Computed values

Compound, Space group, Case, lab value, Functional, Remark, Result
Cu2Pt, P21/m, -, -, DFT-r2SCAN, -, "lattice parameter a 4.478 Å; unit-cell parameter b 2.705 Å; length of lattice vector c 6.425 Å; mass per unit volume 13.75 g/cm³; average nearest-neighbor distance ⟨d_NN⟩ 2.568 Å; ∠(a, c) of the conventional cell 90.71 deg"
ordered Ga0.75Al0.25P0.5As0.5, Pm, -, -, DFT-PBE, -, "lattice parameter a 6.524 Å; unit-cell parameter b 3.965 Å; length of lattice vector c 6.868 Å; mass per unit volume 4.187 g/cm³; average nearest-neighbor distance ⟨d_NN⟩ 2.407 Å; ∠(a, c) of the conventional cell 90.02 deg"
C15 Zn2Zr, Fd-3m, "Ti substituting for Zr, 1 out of 8", -, DFT-PBEsol, -, lattice parameter a 7.257 Å; avg. dopant–NN distance (16 neighbors) 3.020 Å; ΔV_atom/V_atom -1.177 %
zinc-blende cadmium telluride, -, -, a = 6.481 Å, DFT-r2SCAN, -, lattice parameter a 6.563 Å
ordered Ga0.5Al0.5Sb, P-4m2, -, -, DFT-PBE, -, lattice parameter a 4.401 Å; length of lattice vector c 6.221 Å; mass per unit volume 4.688 g/cm³; average nearest-neighbor distance ⟨d_NN⟩ 2.695 Å; average distance from Sb to its 4 nearest neighbors 2.695 Å
tantalum pentoxide, Cmmm, -, Ta2O5 (phase not stated): density 8.2 g/cm³ (printed as specific gravity), DFT-PBEsol, -, lattice parameter a 3.829 Å; unit-cell parameter b 12.98 Å; length of lattice vector c 3.850 Å; mass per unit volume 7.670 g/cm³; average nearest-neighbor distance ⟨d_NN⟩ 1.928 Å; shortest interatomic distance 1.895 Å
Zn3S2Se, Imm2, -, -, DFT-r2SCAN, -, lattice parameter a 3.875 Å; unit-cell parameter b 11.63 Å; length of lattice vector c 5.473 Å; mass per unit volume 4.568 g/cm³; average nearest-neighbor distance ⟨d_NN⟩ 2.349 Å; shortest interatomic distance 2.332 Å
δ′-Ti2N, I41/amd, "C substituting for N, 25% C", -, DFT-PBEsol, -, lattice parameter a 4.132 Å; length of lattice vector c 8.793 Å; avg. dopant–NN distance (6 neighbors) 2.072 Å; ΔV_atom/V_atom 1.409 %
MoTaSe4, P-6m2, "Fe substituting for Ta, 1 out of 4", -, rev-vdW-DF2, doubtful, lattice parameter a 3.344 Å; length of lattice vector c 12.89 Å; avg. dopant–NN distance (6 neighbors) 2.471 Å; ΔV_atom/V_atom -2.261 %
InGa5As2Sb4, P3m1, "Se substituting for As (next to 4 Ga), 1 in 6", -, DFT-r2SCAN, -, lattice parameter a 4.312 Å; length of lattice vector c 20.94 Å; avg. dopant–NN distance (4 neighbors) 2.667 Å; ΔV_atom/V_atom 0.906 %
TaZrHfSe6, -, "Sb substituting for Se (next to 2 Ta and 1 Zr) in a sheet, 1 out of 18", -, DFT-PBEsol, -, lattice parameter a 3.612 Å; unit-cell parameter b 18.84 Å; vertical distance between the top and bottom atoms 3.587 Å; avg. dopant–NN distance (3 neighbors) 2.838 Å; relative change in area per atom -0.033 %
ordered Ta0.25Nb0.75S2, P2/m, -, -, PBE+D3(BJ), -, lattice parameter a 5.754 Å; unit-cell parameter b 3.325 Å; length of lattice vector c 12.04 Å
CuSnO2, P4mm, -, -, PBE+D3(BJ), -, lattice parameter a 3.858 Å; length of lattice vector c 4.044 Å; mass per unit volume 5.909 g/cm³; average nearest-neighbor distance ⟨d_NN⟩ 2.035 Å; average spacing between adjacent layers 4.044 Å
ordered In0.25Ga0.75Se0.25S0.75, P3m1, "Bi substituting for Se, 1 out of 4", -, PBE+D3(BJ), -, lattice parameter a 3.700 Å; length of lattice vector c 16.18 Å; avg. dopant–NN distance (3 neighbors) 2.750 Å; ΔV_atom/V_atom 2.037 %
SnLa3, Pm-3m, "Bi substituting for Sn, 1 out of 8", -, DFT-PBE, -, lattice parameter a 5.052 Å; avg. dopant–NN distance (12 neighbors) 3.600 Å; ΔV_atom/V_atom 0.259 %
ordered NaTa0.5Nb0.5O3, C2, -, -, DFT-r2SCAN, -, lattice parameter a 5.163 Å; unit-cell parameter b 9.658 Å; length of lattice vector c 5.514 Å
ordered In0.2Ga0.2Al0.6N, R3m, "Pb substituting for In, 1 out of 4", -, DFT-PBE, -, lattice parameter a 3.218 Å; length of lattice vector c 40.17 Å; avg. dopant–NN distance (4 neighbors) 2.243 Å; ΔV_atom/V_atom 1.086 %
alpha-tantalum hemicarbide, P-3m1, -, "a = 3.1, c = 4.94 Å (CdI2 type (C6))", DFT-PBEsol, -, lattice parameter a 3.097 Å; length of lattice vector c 4.923 Å
MgZrN2, R-3m, -, -, DFT-PBE, -, lattice parameter a 3.225 Å; length of lattice vector c 15.44 Å; mass per unit volume 5.141 g/cm³; average nearest-neighbor distance ⟨d_NN⟩ 2.247 Å; shortest interatomic distance 2.230 Å
4H-lead iodide, -, "Cu substituting for Pb, 1 out of 8", -, PBE+D3(BJ), -, lattice parameter a 4.502 Å; length of lattice vector c 13.90 Å; avg. dopant–NN distance (6 neighbors) 2.928 Å; ΔV_atom/V_atom -3.082 %
Co9MoTa2, R-3m, -, -, DFT-PBEsol, -, lattice parameter a 5.063 Å; length of lattice vector c 18.42 Å; mass per unit volume 12.04 g/cm³; average nearest-neighbor distance ⟨d_NN⟩ 2.452 Å; shortest interatomic distance 2.408 Å
ordered Hf0.75Ti0.25C, Pmmm, "Mo substituting for Ti, 1 out of 4", -, DFT-PBEsol, -, lattice parameter a 3.209 Å; unit-cell parameter b 4.542 Å; length of lattice vector c 6.416 Å; avg. dopant–NN distance (6 neighbors) 2.229 Å; ΔV_atom/V_atom -0.238 %
rhombohedral LaAlO3, R-3c, -, "a = 3.792 Å (pseudocubic, 298 K, pseudocubic cell), density 6.532 g/cm³ (perovskite, from unit-cell volume)", DFT-PBE, -, lattice parameter a 5.411 Å; length of lattice vector c 13.19 Å; mass per unit volume 6.373 g/cm³; average nearest-neighbor distance ⟨d_NN⟩ 2.036 Å; average distance from La to its 12 nearest neighbors 2.705 Å
Bi3Th5, P63/mcm, -, -, DFT-r2SCAN, -, lattice parameter a 9.566 Å; length of lattice vector c 6.533 Å
Nb3HfC2N2, P-6m2, -, -, DFT-PBE, -, lattice parameter a 3.090 Å; length of lattice vector c 10.88 Å
WRe, Cmmm, -, -, DFT-PBEsol, -, lattice parameter a 3.115 Å; unit-cell parameter b 4.435 Å; length of lattice vector c 4.395 Å
phenacite-type germanium nitride, -, -, "a = 8.038, c = 3.074 Å (β)", DFT (LDA), -, lattice parameter a 8.029 Å; length of lattice vector c 3.073 Å
cobalt pentlandite (Co9S8), -, "Ni substituting for Co (6-fold site), 1 out of 18", -, DFT-r2SCAN, -, lattice parameter a 9.752 Å; avg. dopant–NN distance (6 neighbors) 2.368 Å; ΔV_atom/V_atom 1.063 %
tin disulfide, I41/amd, "In substituting for Sn, 1 out of 8", -, DFT-PBE, -, lattice parameter a 7.455 Å; length of lattice vector c 10.59 Å; avg. dopant–NN distance (6 neighbors) 2.654 Å; ΔV_atom/V_atom 0.338 %
ordered Mg0.5Hg0.25Zn0.25O, Pmmm, "Sb substituting for Mg (site 1 of 2), biaxial ε_∥ = +1% on (100), 12.5% Sb", -, DFT-PBEsol, -, lattice parameter a 4.553 Å; unit-cell parameter b 4.504 Å; length of lattice vector c 4.522 Å; avg. dopant–NN distance (6 neighbors) 2.368 Å; ΔV_atom/V_atom 2.965 %
Ga2AlSb3, P1, "Zn substituting for Ga (site 2 of 4), 1 in 8", -, DFT-PBE, -, lattice parameter a 4.380 Å; unit-cell parameter b 7.602 Å; length of lattice vector c 11.65 Å; avg. dopant–NN distance (4 neighbors) 2.653 Å; ΔV_atom/V_atom -0.559 %
Nb2CN, P3m1, -, -, DFT-r2SCAN, -, lattice parameter a 3.294 Å; length of lattice vector c 5.806 Å